Simulation summary

CdI2-type tin diselenide, +4.5% strain applied along the [11-20] axis by r²SCAN+D3(BJ) → computed lowest direct bandgap 1.085 eV [observed: unstrained SnSe2 (P-3m1): smallest direct gap 1.62 eV (optical measurement)]
As<sub>2</sub>B<sub>3</sub>InSb<sub>2</sub> [No. 38] by DFT (PBEsol) (remark: without LO-TO splitting) → top zone-centre optical mode 593 cm^-1
cadmium telluride, +3% strain along the [001] axis, no transverse cell relaxation by DFT-LDA → computed electronic band gap 0.28 eV [observed: unstrained CdTe (F-43m): band gap 1.47 eV (direct)]
O<sub>6</sub>ScV<sub>3</sub> [No. 146] by SOGGA → computed electronic band gap 0.00 eV
osmium tetraphosphide [No. 20] by r2SCAN meta-GGA (remark: without LO-TO splitting) → top zone-centre optical mode 541 cm^-1
ordered Hf<sub>0.5</sub>Ti<sub>0.5</sub>GeO<sub>4</sub> [No. 82], external pressure of 8 GPa by HSE06 hybrid DFT → computed electronic band gap 4.43 eV
ordered MgS<sub>0.6</sub>Te<sub>0.4</sub> [No. 119] by r2SCAN meta-GGA → wavenumber of the lowest-lying optical phonon at the Brillouin zone centre (negative if imaginary) 43.76 cm^-1
ordered Rb<sub>0.75</sub>Na<sub>0.25</sub>HPo [No. 44] by HISS (remark: doubtful) → computed lowest direct bandgap 0.944 eV
CsLi<sub>2</sub>RbSe<sub>4</sub>Ti [No. 3] by PET-OMAD-S+D3(BJ) (machine-learned potential) → formation energy from the elements -1.27 eV per atom
titanium arsenide [No. 194], external pressure of 5 GPa by LAK → density of states within about 0.2 eV of the Fermi energy 0.427 states/eV per atom
C<sub>3</sub>Si<sub>2</sub>Ti [No. 156] by PET-OMAD-S+D3(BJ) (machine-learned potential) → Hill-averaged shear modulus G<sub>H</sub> 82.01 GPa, E<sub>VRH</sub> 216.1 GPa, elastic stiffness coefficient c<sub>11</sub> 379.3 GPa, elastic stiffness coefficient c<sub>12</sub> 112.1 GPa, elastic stiffness coefficient c<sub>13</sub> 97.39 GPa, elastic stiffness coefficient c<sub>33</sub> 405.1 GPa
Cu3AsO2Se2 [C2] by r2SCAN meta-GGA → volume 16.0 A^3/atom
ordered Sc<sub>0.5</sub>In<sub>0.5</sub>ZrN<sub>2</sub> [No. 65] by HSE06 hybrid DFT → density of states within about 0.2 eV of the Fermi energy 0.201 states/eV per atom
In2BiSbS2 [Cm] by r²SCAN+D3(BJ) → min. In–1NN distance 2.558 Å, first-shell In bond distance (max.) 2.857 Å
gallium [No. 63], external pressure of 6 GPa by DFT (PBEsol) (remark: doubtful) → b 7.879 Å [observed: Ga (Cmcm): a = 2.9, b = 8.13, c = 3.17 Å (257 K, diffraction, on the paper's own axes)]
NbRu5Al4 [P4/mmm] by HSE06 hybrid DFT → density of states within about 0.2 eV of the Fermi energy 0.405 states/eV per atom, Hill-averaged shear modulus G<sub>H</sub> 126.3 GPa, E<sub>VRH</sub> 320.5 GPa, elastic stiffness coefficient c<sub>11</sub> 418.2 GPa, elastic stiffness coefficient c<sub>12</sub> 145.3 GPa, elastic stiffness coefficient c<sub>13</sub> 135.6 GPa
NaLaRuH6 [F-43m], +4.5% shear strain between [001] and [110] by PBEsol+DMFT → maximum long-time d-shell magnetic moment in the paramagnetic phase 0.037 μB, largest instantaneous d-shell magnetic moment 1.286 μB
Au<sub>3</sub>Ga<sub>2</sub>Sr [No. 191] by MS1 → formation energy from the elements -0.58 eV per atom
AgBC<sub>4</sub>P<sub>4</sub> [No. 215] by HSE06+BSE → binding energy of the first direct exciton 1.415 eV, spectral position of the lowest-energy bright exciton 2.897 eV
C<sub>5</sub>Ge<sub>3</sub>Ti<sub>2</sub> [No. 160] by PET-OMAD-S (machine-learned potential) → volume 12.3 A^3/atom
As<sub>2</sub>BeCsK<sub>2</sub>Rb [No. 160] by PET-MAD-S 1.6 (machine-learned potential) → bulk modulus 16 GPa
Mn<sub>3</sub>Pb [No. 194] by DFT (PBEsol) (remark: doubtful) → mean NN distance 2.475 Å
ordered Mg<sub>0.375</sub>Hg<sub>0.625</sub>S<sub>0.75</sub>Se<sub>0.25</sub> [No. 156] by PET-OMat-S (machine-learned potential) → wavenumber of the lowest-lying optical phonon at the Brillouin zone centre (negative if imaginary) 15.22 cm^-1
HfVS2Se2 [C2/m] by r²SCAN+rVV10 → D<sub>calc</sub> 5.839 g/cm³, mean NN distance 2.475 Å, lattice parameter a 13.36 Å, b 3.521 Å, cell length c 6.124 Å, ∠(a, c) of the conventional cell 116.9 °